Cr5Mg2S7 in Cm, no. 8; r2SCAN; formation energy: -1.1 eV per atom
FeO in C2/m; r²SCAN+U; formation energy: -1.3 eV per atom [experiment: FeO (Fm-3m): formation enthalpy = -272 kJ/mol (powder, tabulated thermochemical value)]